Compound  Symmetry  System  Functional  Remark  Result  measured
ZrSiC₂  #160  (11-20)-oriented surface, 8.2 Å slab  DFT-PBEsol  -  electron affinity (EA) 3.0 eV  -
CuAl2-type Zr₂Ni  -  -  rVV10  -  theoretical band gap 0.0 eV  band gap 0 eV (a metal, no gap)
TiPtSe₂Te₂  #6  S at the Se position (next to 1 Pt and 2 Ti), 1-in-8 replacement  r2SCAN+D3(BJ)  -  electronic density of states near the Fermi level (within about 0.4 eV) 0.256 states/eV per atom  -
CdSe (cadmium selenide)  #225  (110)-oriented surface, 6.0 Å slab  DFT (LDA)  -  electron work function 5.1 eV  -
CdP₂ (cadmium diphosphide)  #98  Si at the P position, 1-in-16 replacement  PBEsol+D3(BJ)  -  theoretical largest Eg near the Fermi energy 0.610 eV; theoretical energy gap between occupied and unoccupied states 0.000 eV  undoped CdP2 (P43212): band gap 2.06 eV (single crystal, 300 K)
cubic MnZrF6  Fm-3m  Nb substituting for Zr, 1 in 4  DFT-PBEsol  -  a 8.191 Å; average distance from the dopant site to its 6 nearest neighbors 1.984 Å; change in cell volume per atom -0.722 %  -
ZrTi4N5  I4/m  -  DFT-PBEsol  doubtful: it includes the strain energy of another functional's geometry  heat of formation -1.9 eV/atom  -
PbSn₂SSe₂  #156  -  DFT-PBEsol  -  G_VRH 31.96 GPa; polycrystalline Young's modulus (Hill) 80.70 GPa; C11 97.29 GPa; C12 28.92 GPa; C13 43.93 GPa  -
monoclinic indium monoselenide  #12  -  PBE+D3  doubtful: it includes the strain energy of another functional's geometry  heat of formation -0.5 eV/atom  InSe (rhombohedral, R3m): formation enthalpy -118 kJ/mol (298 K)
α-cadmium(II) sulfate  -  -  DFT-PBE  -  atomic volume 13 Å³ per atom  volume 12.12 Å³/atom (diffraction)
AlGa₃PBi₂Sb  #8  -  PET-MAD-S 1.6 (machine-learned potential)  -  G_VRH 30.15 GPa; polycrystalline Young's modulus (Hill) 75.34 GPa; maximum zone-centre vibrational frequency of the computational cell 372.2 cm-1; enthalpy of mixing ΔH_mix from the I-42m end members Ga₄PBi₂Sb and Al₄PBi₂Sb 3.070 meV atom⁻¹; Poisson's ratio (Voigt–Reuss–Hill average) 0.249; polycrystalline longitudinal sound velocity 3.884 km s⁻¹  -
FeSb  P63/mmc  (11-20) surface, 8.0 Å film  DFT-PBE  -  electron work function 4.5 eV  -
rocksalt niobium(IV) carbide  -  -  DFT-r2SCAN  doubtful: it includes the strain energy of another functional's geometry  heat of formation -0.7 eV/atom  formation enthalpy -33.4 kcal/mol (298 K)
WIrO₄  #65  (100)-oriented surface, 13.1 Å slab  DFT-PBEsol  -  electronic density of states near the Fermi level (within about 0.2 eV) 0.493 states/eV per atom  -
M'-yttrium tantalate  #13  N at the O position (4-fold site), 1-in-16 replacement  HSE06@PBE  -  theoretical largest Eg near the Fermi energy 2.838 eV; theoretical energy gap between occupied and unoccupied states 2.248 eV; total magnetic moment per cell 1 Bohr magnetons; largest atomic spin magnetic moment 0.223 Bohr magnetons  YTaO4 (P2/c): optical gap 5.1 eV (at an unstated temperature, from absorption and luminescence, on a powder)
Hf2ZrMoC4  C2/m  (010) surface, 4.9 Å film  DFT-PBE  -  average distance from each atom to its closest neighbor 2.164 Å; height difference between the highest and lowest nuclei in the film 3.365 Å; closest atom–atom distance 2.042 Å  -
Mg2InAl3O8  R-3m  neutral Al vacancy, 28-atom cell, from the pure elements  DFT-PBEsol  -  formation enthalpy 11.7 eV  -
Fe3Ni  Fm-3m  -  WC  -  electronic density of states near the Fermi level (within about 0.4 eV) 0.981 states/eV per atom; near-EF spin polarization -53.46 %; largest atomic spin magnetic moment 2.728 Bohr magnetons  -
Ca3CdF8  Pm-3m  -  DFT-PBE  -  relative permittivity εr (electronic contribution, averaged over directions) 2.393; zero-frequency electronic refractive index (directional average) 1.547; extraordinary minus ordinary refractive index 0.000  -
Na₂TaNbO₆  #160  -  optB86b-vdW  -  CBM effective mass 0.57 m_e  -
Bi₂Te₃ (bismuth(III) telluride)  #166  two-dimensional crystal, 2 monolayers  DFT (LDA)  -  cleavage energy Ecl 0.4 J/m2  -
Sn₃N₄ (tin(IV) nitride)  #159  Ga at the Sn position (site 1 of 2), 1-in-12 replacement  DFT-r2SCAN  doubtful: it includes the strain energy of another functional's geometry  ΔE_sub 0.5 eV  -
CsKTl₂F₆  #216  -  PET-OMAD-S (machine-learned potential)  doubtful: the cell and its end members may not have kept one structure  enthalpy of mixing ΔH_mix from the Fm-3m end members CsTlF₃ and KTlF₃ 0.818 meV atom⁻¹  -
cooperite (platinum monosulfide)  -  (101)-oriented surface, 18.1 Å slab  SevenNet-l3i5 (machine-learned potential)  -  specific surface energy 0.6 J/m2  -
TiPtSiGe  #31  (100)-oriented surface, 5.4 Å slab  DFT-r2SCAN  -  electron work function 4.6 eV  -
Al2SeS  -  sheet  DFT-PBEsol  -  a 3.647 Å; thickness excluding van der Waals radii 3.088 Å; average distance between Al and its 4 nearest neighbours 2.439 Å  -
MoSeTe  #164  two-dimensional crystal, 3 monolayers  PBE+D3(BJ)  doubtful  electron affinity (EA) 3.7 eV  -
TiCrN₂  #123  (110)-oriented surface, 6.2 Å slab  DFT-PBEsol  -  total magnetic moment per atom 0.7 μB/atom  -
Mg₄SnSiO₈  #216  -  RPBE  doubtful: it includes the strain energy of another functional's geometry  heat of formation -2.3 eV/atom  -
alpha-quartz silicon dioxide  -  -  HSE06+D3(BJ)  -  theoretical band gap 7.7 eV  band gap 9.0 eV (quartz, approximate)
B₂PN  #123  -  DFT (LDA)  -  electronic density of states near the Fermi level (within about 0.4 eV) 0.327 states/eV per atom; maximum zone-centre vibrational frequency of the computational cell 684.3 cm-1  -
W₂Mo₂S₅Se₃  #156  neutral H interstitial defect, simulation box of 36 atoms  r2SCAN+D3(BJ)  -  largest displacement magnitude among host-lattice atoms 0.057 Å  -